Crystal	Symmetry	Case	observed	Method	Remark	Result
(110) platinum surface	I4/mmm	slab thickness = 11.9 Å	Pt (Fm-3m): work function = 5.4 eV ((110) face)	DFT (LDA)	-	work function Φ 6.0 eV
argutite (germanium dioxide)	-	Ta_Ge defect, 1-in-8 replacement	undoped GeO2 (rutile, P42/mnm): band gap = 4.68 eV	r²SCAN+D3(BJ)-ATM	-	calculated widest gap in the density of states around EF 2.615 eV; calculated energy gap between occupied and unoccupied states 0.000 eV
Hf3Zr2C2N3	I4mm	-	-	DFT-HSE06	-	near-Fermi-level density of states (DOS, window half-width ≈ 0.2 eV) 0.204 states/eV per atom
In5Al2Sb7	Cm	Hg_Al defect (site 1 of 2), 1-in-6 replacement	-	DFT-HSE06	doubtful: it includes the strain energy of another functional's geometry	substitution energy E_sub 1.0 eV
In5NP2Sb2	R3m	-	-	PET-OMat-S (machine-learned potential)	-	mean atomic volume 28 Å³/atom
In3Al2Sb5	Imm2	-	-	DFT-PBEsol	-	mean atomic volume 32 Å³/atom
InGaN2	-	(100) film, ~8 Å thick ({11-20} of the parent hexagonal lattice), outermost In replaced by Sc	-	DFT-r2SCAN	-	electron affinity (EA) 3.0 eV
K4CuP2	R-3m	-	-	MACE-MPA-0 (machine-learned potential)	-	mean atomic volume 34 Å³/atom
(001) Ba4PtP surface	C2/c	slab thickness = 9.5 Å	-	DFT-HSE06	-	work function Φ 2.3 eV
(100) LaAu3As2 surface	P-1	slab thickness = 8.4 Å	-	DFT-HSE06	-	near-Fermi-level density of states (DOS, window half-width ≈ 0.2 eV) 0.145 states/eV per atom
CaPd4Ga6	P-6m2	-	-	MS1	-	near-Fermi-level density of states (DOS, window half-width ≈ 0.4 eV) 0.352 states/eV per atom
La2GeI2	R-3m	sheet, 3 layers thick	-	HSE06+D3	-	cleaving energy 0.1 J/m2
Ba3Ag2Sn2	-	(001) film, ~8 Å thick, indexed on the ordered crystal's axes, outermost Sn replaced by In	-	rMS-RPBEl	-	work function Φ 2.3 eV
(11-20) Mg2CdZn2Se5 surface	R3m	slab thickness = 4.1 Å	-	HLE16	-	ionization energy 7.2 eV
Ta4Nb3W	P4/mmm	neutral Va_Ta defect (14-fold site), 32-atom cell, μi = μi(pure element)	-	PET-OMat-S (machine-learned potential)	-	formation energy E_f 3.7 eV
LaAg2Zn2	-	(100) film, ca. 8 Å thick, in the ordered crystal's own setting	-	DFT-PBEsol	-	calculated bandgap energy 0.0 eV
(100) MoCr4 surface	I4/m	slab thickness = 6.5 Å	-	MS0	doubtful: it includes the strain energy of another functional's geometry	γ_surf 3.5 J/m2
niobium oxytribromide	P-421m	Cl_Br defect (1-fold site), 1-in-24 replacement	-	HSE06+D3	-	a-axis lattice constant 11.85 Å; c-axis lattice parameter 3.909 Å; mean separation between the doped site and its nearest neighbour (NN) 2.272 Å; relative change in mean atomic volume -0.304 %
(010) NbVMo2B4 surface	Amm2	slab thickness = 4.7 Å	-	DFT-r2SCAN	-	work function Φ 4.2 eV
MgSn2	R32	In_Mg defect, 1-in-8 replacement	-	N12-SX	doubtful	near-Fermi-level density of states (DOS, window half-width ≈ 0.4 eV) 0.350 states/eV per atom
La2RhPt3Si4	P-4m2	-	-	DFT-r2SCAN	-	formation energy per atom -1.2 eV atom⁻¹
K3RbAl4As4O2	P1	-	-	SevenNet-0+D3(BJ) (machine-learned potential)	-	shear modulus (VRH average) 14.47 GPa; isotropic Young's modulus in the Voigt–Reuss–Hill (VRH) scheme 37.28 GPa; maximum phonon frequency at Γ (simulation cell) 660.4 1/cm; mixing enthalpy with respect to C2/m Rb2Al2As2O and C2/m K2Al2As2O 1.326 meV/atom; Poisson's ratio (Voigt–Reuss–Hill average) 0.288; longitudinal acoustic velocity (polycrystalline average) 3.821 km s⁻¹
HfTiPt2Se8	C2	sheet, number of layers: 1	-	HSE06+D3(BJ)	doubtful: the result may have an error that comes from the set-up or the analysis	ionization energy 5.9 eV
Ga6AlN7	Cm	neutral Va_N defect (site 5 of 7), 28-atom cell, μi = μi(pure element)	-	DFT-PBEsol	-	formation energy E_f 3.7 eV
manganese carbodiimide	R-3m	-	-	optB88-vdW	-	largest atomic spin magnetic moment 4.404 μ_B
(010) barium zincate surface	Pna21	slab thickness = 11.0 Å	-	TM	-	ionization energy 3.6 eV
Ta3NbSe8	P-3m1	-	-	HSE12s	-	near-Fermi-level density of states (DOS, window half-width ≈ 0.4 eV) 0.430 states/eV per atom
(110) Fe2Al surface	I41/amd	slab thickness = 6.3 Å	-	DFT-r2SCAN	-	average nearest-neighbor distance ⟨dNN⟩ 2.475 Å; film thickness (nucleus to nucleus) 5.308 Å; smallest interatomic separation 2.396 Å
SnGe6Si9	Pm	Pb_Si defect (site 1 of 9), 1-in-18 replacement	-	DFT-PBEsol	-	substitution energy E_sub 1.0 eV
(101) Fe5Co3Pd2 surface	P4/mmm	slab thickness = 8.1 Å	-	DFT-PBEsol	doubtful: the result may have an error that comes from the set-up or the analysis	largest atomic spin magnetic moment 3.115 μ_B
(10-10) ZrNi2Si surface	P63/mmc	slab thickness = 3.4 Å	-	DFT-PBEsol	-	near-Fermi-level density of states (DOS, window half-width ≈ 0.2 eV) 0.819 states/eV per atom
(10-10) heazlewoodite-type trinickel diselenide surface	-	slab thickness = 10.3 Å	-	DFT (LDA)	-	near-Fermi-level density of states (DOS, window half-width ≈ 0.2 eV) 0.668 states/eV per atom